First-principles data

Compound & Space group & System & Method & Remark & Result & observed \\
\hline
Cu3Nb2O8 & P-1 & - & DFT-r2SCAN & not the ground state & largest single-site spin moment (m_max) 0.681 Bohr magnetons & ordered moment = 0.69 μB (triclinic, polar helicoidal magnetic phase, powder, for Cu, 1.6 K) \\
SrSbS2I(110) & P21/m & film 4.2 angstroms in thickness & DFT-r2SCAN & - & electron affinity χ 3.6 eV & - \\
Cd5ZnS2Se4 & Cm & - & DFT-r2SCAN & - & unit-cell parameter a 15.62 angstrom; b-axis lattice constant 4.214 angstrom; unit-cell edge length c 10.06 angstrom & - \\
BaPdSeS & P21/m & - & optPBE-vdW & - & formation energy from the elements -1.3 eV per atom & - \\
SrCoNi2(11-20) & R-3m & film 8.0 angstroms in thickness & DFT-PBEsol & - & mean nearest-neighbour distance 2.438 angstrom; slab thickness between the outermost nuclei 6.200 angstrom; minimum interatomic distance 2.276 angstrom & - \\
Tl2Cu2HfS4(010) & C2/m & film 5.6 angstroms in thickness & DFT (LDA) & doubtful: it includes the strain energy of another functional's geometry & surface formation energy 0.8 J/m2 & - \\
InSbS3 & C2/m & - & HSE06+D3 & - & calculated direct band gap 1.956 eV; orientationally averaged effective hole mass (harmonic average) 0.796 m0 & - \\
Ni9InSb2 & P4/mmm & Sn_In, 1/4 substitution & DFT-PBEsol & - & substitution energy E_sub -0.4 eV & - \\